Computed values

When GeSi7 in I-42m, no. 121 (on the lattice of SnSi7) is calculated with PET-MAD-S 1.6 (machine-learned potential), the compression modulus is 66 GPa.
We ran r2SCAN+rVV10 on TaNb7C4N4 in C2, no. 5 (+1.6% biaxial strain in the (001) plane) and found that its density of states within about 0.4 eV of the Fermi energy is 0.530 states/eV per atom.
When In2GeSiO7 in Cm, no. 8 is calculated with PBEsol, the shortest In nearest-neighbour distance is 2.094 Å and the distance from indium to the furthest atom in its first coordination sphere is 2.248 Å.
When RbKMg2F6 in P4/mmm is calculated with SevenNet-l3i5 (machine-learned potential), the G_Hill is 41.42 GPa, the Hill Young's modulus EH is 102.4 GPa, the elastic constant C11 is 115.7 GPa, the elastic constant C12 is 39.66 GPa, the elastic constant C13 is 39.02 GPa and the elastic constant C33 is 115.6 GPa.
When InGa3N2As2 in Pm, no. 6 (+2.25% biaxial strain in the (001) plane) is calculated with WC, the theoretical band-gap energy is 0.0 eV.
We ran PBE+U on Na4CuVO5 in Cmcm and found that its maximum local spin moment is 1.010 Bohr magnetons.
When K2SiF6 in Fm-3m, no. 225 (+1% biaxial strain in the (111) plane, other dimensions held) is calculated with HSE06@PBE, the theoretical band-gap energy is 10.3 eV. In experiments on unstrained K2SiF6 (Fm-3m), the optical gap is 9.6 eV (powder, 7.3 K, exciton peak in synchrotron VUV luminescence excitation spectrum).
When Nb3Mo3Al2 in Pmm2 (+1.6% uniaxial strain along [100]) is calculated with r²SCAN, the density of states within about 0.2 eV of the Fermi energy is 0.888 states/eV per atom, the E(ε) − E(0) is 3.222 meV/atom and the uniaxial stress σ (positive in tension) is 4.115 GPa.
When t-Se is calculated with PET-OMat-S (machine-learned potential), the volume is 30 Å³/atom. As measured, Se (P3121) has a volume of 27.10 Å³/atom (diffraction).
When TaNb6P7 in R-3m is calculated with vdW-DF-C09 (remark: doubtful: it includes the strain energy of another functional's geometry), the formation energy per atom is -0.7 eV per atom.
When Ag3AsSe3 in R3c, no. 161 (-2% biaxial strain in the (0001) plane) is calculated with PBE, the harmonic mean of the directional hole effective masses is 0.548 m0, the E(ε) − E(0) is 1.188 meV/atom and the mean in-plane stress (negative in compression) is -0.376 GPa.
When Pb3SeTe2 in P3m1 is calculated with PET-OMAD-S (machine-learned potential), the volume is 41 Å³/atom.